First-principles data

Calculations on Sb2S3 [R-3c] (at 0.5 GPa) with DFT (r2SCAN) yield a mh* (harmonic average over directions) of 0.719 m_e and a median energy of optical excitations of 3.651 eV.
With MACE-MPA-0 (machine-learned potential), we obtain for Ni4Cu3In3 [P2/m] a cell volume per atom of 15.7 Å3/atom.
With DFT (LDA), we obtain for Ta4Mo3W [P4/mmm, No. 123] a computed E_gap of 0.00 eV.
Measurements on VTe2 (C2/m) find a volume of 24.47 Å³/atom (diffraction). With DFT (PBEsol), we obtain for VTe2 (vanadium(IV) telluride) [Pnnm, No. 58] (remark: not the ground state) a cell volume per atom of 22.8 Å3/atom.
Calculations on TiSiO4 [Cmmm] with SCAN yield a mh* (harmonic average over directions) of 1.738 m_e.
With hybrid DFT (HSE06), we obtain for Mg2LiCd3Cu2 [C222, No. 21] a computed E_gap of 0.00 eV.
With HSE06+D3, we obtain for AlAsSiS [P3m1, No. 156] ((0001) biaxial strain, ε = +0.5%) a cell volume per atom of 23.0 Å3/atom.
In experiments on KNbO3 (Amm2), the volume is 12.94 Å³/atom (diffraction). With AM05, we obtain for KNbO3 [Amm2] a cell volume per atom of 12.9 Å3/atom.